First-principles data

formula, space group, system, functional, calculated electronic band gap [eV], measured
BaCuInSi2, I-4m2, constrained to the BaCuAlSi2 lattice, HSE06, 0.0, -
CaIn2Se4, I422, -, DD-r2SCANH, 2.9, -
KSnHI2, P21/m, -, HSE06, 3.0, -
CdHg3STe3, Amm2, +1.6% biaxial strain in the (001) plane, HISS, 0.4, -
Zr2Ta2SiGe, Imma, "+2% biaxial strain parallel to (001), zero out-of-plane strain", r²SCAN, 0.0, -
MgTiPt2, P4/mmm, -, r2SCAN+D3(BJ)-ATM, 0.0, -
β-gallium oxide, -, at a pressure of 15 GPa, HSE06, 4.7, "Ga2O3 (beta, monoclinic, C2/m) at ambient pressure: band gap 4.6 eV (powder, 300 K, diffuse reflectance)"
Sc2Ru2Al, Immm, -0.8% (001) biaxial strain, PBEsol+DMFT, 0.0, -
Ag2InBiCl6, R3, on the lattice of Na2InBiCl6, DD-RSH-CAM, 4.6, -
InGa2P3, I-4m2, +1.2% biaxial strain in the (001) plane, DD-RSH-CAM, 1.9, -
F, P63/m, at 4 GPa, GW (G0W0@PBEsol), 9.8, -
3C-silicon carbide, F-43m, "+4.5% biaxial strain parallel to (111), zero out-of-plane strain", HSE06, 2.1, "unstrained SiC (3C, F-43m): band gap 2.2 eV (298 K)"